{"compound": "ordered Sn₀.₅Si₁.₅GeC", "space_group": "No. 35", "method": "SCAN", "remark": "doubtful: it includes the strain energy of another functional's geometry", "E_f [eV per atom]": 0.39}
{"compound": "HfSiO₄", "space_group": "No. 65", "method": "r²SCAN", "E_f [eV per atom]": -3.22, "measured": "HfSiO4 (I41/amd): formation enthalpy -2050 kJ/mol (powder, 298 K, drop solution calorimetry)"}